DFT results

Formula & Symmetry & Case & Theory & Remark & Result & measured \\
\hline
NiSi$_2$ (nickel silicide) & Fm$\bar{3}$m, #225 & - & LDA & - & density of states N(E) averaged over approximately E$_F$ ± 0.4 eV 0.266 states/eV per atom & - \\
Na$_8$S$_3$O & Pm$\bar{3}$m, #221 & - & PBEsol & - & mass per unit volume 1.982 g/cm^3; mean nearest-neighbor separation 2.626 angstrom; a-axis length 6.284 angstrom; mean nearest-neighbour (NN) distance of oxygen for a coordination number of 8 2.577 angstrom; mean nearest-neighbour (NN) distance of sulfur for a coordination number of 8 2.772 angstrom & - \\
AlB2-type TiB2 & P6/mmm & - & PBE & doubtful & Drude plasma frequency for light polarized along c 3.382 eV & - \\
CsCl-type CaPd & Pm$\bar{3}$m, #221 & - & PBEsol & - & mass per unit volume 5.830 g/cm^3; mean nearest-neighbor separation 3.004 angstrom; a-axis length 3.468 angstrom; mean Ca-site bond distance (CN = 8) 3.004 angstrom & a = 3.518 Å (cP2) \\
intermetallic PdPtSn$_2$ & P$\bar{3}$m1, #164 & - & PBEsol & - & calculated band gap 0.00 eV & - \\
K$_2$PdC$_2$ (potassium palladium carbide) & P$\bar{3}$m1, #164 & - & SCAN & - & calculated band gap 1.47 eV & optical gap = 2.55 eV (at the absorption edge's inflection point, at an unstated temperature, by diffuse reflectance, on a powder) \\
hexagonal close-packed Ag & - & at 1.5 GPa & PET-OMat-S (machine-learned potential) & without LO-TO splitting & maximum zone-center phonon frequency (no LO-TO splitting) 163 cm-1 & - \\
Li$_2$CN$_2$ & I4/mmm, #139 & +3% biaxial strain in the (001) plane & PBEsol & - & hole conductivity effective mass (directional harmonic mean) 1.138 m₀; polycrystalline shear modulus in the Voigt-Reuss-Hill approximation 14.79 GPa; Young's modulus E in the Hill approximation 39.98 GPa; C$_{11}$ 58.37 GPa; C$_{12}$ 25.24 GPa & - \\
fluorite-type SrCl$_2$ & Fm$\bar{3}$m, #225 & - & GW (G0W0@PBEsol) & - & calculated band gap 7.61 eV & band gap = 7.5 eV (Cl K and L2) \\
half-Heusler NiScSb & F$\bar{4}$3m, #216 & +2.4% uniaxial strain along [001], other dimensions held & PET-OMat-S+D3(BJ) (machine-learned potential) & - & ΔE vs. the undeformed cell 7.086 meV atom⁻¹; applied uniaxial stress (σ > 0 for tension) 4.985 GPa & - \\
α-Hf & - & at 4 GPa & PBEsol & - & basal-plane ρλ 15.02 10⁻¹⁶ Ω m²; c-axis resistivity–mean free path product 11.01 10⁻¹⁶ Ω m² & - \\
kotulskite (PdTe) & - & at 3 GPa & r2SCAN & without LO-TO splitting & maximum zone-center phonon frequency (no LO-TO splitting) 178 cm-1 & - \\
Na$_7$LiSe$_4$ (sodium lithium selenide) & P$\bar{4}$3m, #215 & - & PBEsol & - & bulk modulus B 27 GPa & - \\
w-BN & - & +1.6% biaxial strain in the (11-20) plane & PBEsol & - & calculated E$_g$^dir 7.957 eV & BN (hexagonal (layered), P63/mmc): smallest direct gap = 6.42 eV (film, 300 K, photocurrent excitation spectroscopy) \\
BaAgAs (barium silver arsenide) & P6$_3$/mmc, #194 & - & PET-OMAD-S (machine-learned potential) & - & bulk modulus B 49 GPa & - \\
TaSiC$_2$ & P$\bar{4}$m2, #115 & - & r2SCAN & - & density of states N(E) averaged over approximately E$_F$ ± 0.2 eV 0.504 states/eV per atom; mean Fermi velocity ⟨v$_F$⟩ 4.204 10⁵ m/s; polycrystalline shear modulus in the Voigt-Reuss-Hill approximation 69.57 GPa; Young's modulus E in the Hill approximation 187.5 GPa; C$_{11}$ 368.0 GPa; C$_{12}$ 93.88 GPa & - \\
D022 Ni$_3$Nb & - & - & PBEsol & without LO-TO splitting & maximum zone-center phonon frequency (no LO-TO splitting) 245 cm-1 & - \\
SrMg2N2 & P-3m1 & - & r2SCAN & - & atomic volume 14.3 A^3/atom & - \\
Cu3Rh & Pm-3m & - & rSCAN & - & density of states N(E) averaged over approximately E$_F$ ± 0.4 eV 0.699 states/eV per atom & - \\
ZrWGe$_2$ (zirconium tungsten germanide) & P$\bar{6}$m2, #187 & - & r²SCAN+rVV10 & - & density of states N(E) averaged over approximately E$_F$ ± 0.2 eV 0.843 states/eV per atom; mean Fermi velocity ⟨v$_F$⟩ 3.949 10⁵ m/s & - \\
AlB$_2$ (aluminum boride) & P6/mmm, #191 & - & vdW-DF-cx & - & density of states N(E) averaged over approximately E$_F$ ± 0.2 eV 0.124 states/eV per atom; ħω_p (directional average) 8.990 eV; bare in-plane plasma frequency ω$_p$,ab 8.315 eV; Drude plasma frequency for light polarized along c 10.21 eV; direction-averaged ρλ 9.080 10⁻¹⁶ Ω m²; basal-plane ρλ 10.93 10⁻¹⁶ Ω m² & - \\
Ti$_2$CGe MAX phase & P6$_3$/mmc, #194 & -1.5% uniaxial strain along [0001] & PBEsol & - & a-axis length 3.066 angstrom; cell length c 12.69 angstrom; mass per unit volume 5.799 g/cm^3; mean nearest-neighbor separation 2.252 angstrom; distance from titanium to the closest atom in its first coordination shell 2.104 angstrom; largest Ti–ligand distance in the first coordination shell 2.104 angstrom & unstrained Ti2CGe (P63/mmc): a = 3.079 Å (powder), density = 5.68 g/cm³ (theoretical density from lattice parameters) \\
ZnMgSSe & Pmm2, #25 & +2.4% biaxial strain in the (010) plane & PBE & - & average electron effective mass 0.17 m₀ & - \\
intermetallic TaWMo$_2$ & Cmm2, #35 & - & r2SCAN & - & formation enthalpy -0.07 eV per atom & - \\